Computed values

## NiAs-type magnesium telluride
M06-SX results
computed smallest direct gap: 3.124 eV
orientationally averaged effective hole mass (harmonic average): 0.316 m0
experimental value: MgTe (F-43m): band gap 3.6 eV

## C22H12S2 (P2_1, monoclinic), at 6 GPa
rVV10 results
computed smallest direct gap: 1.118 eV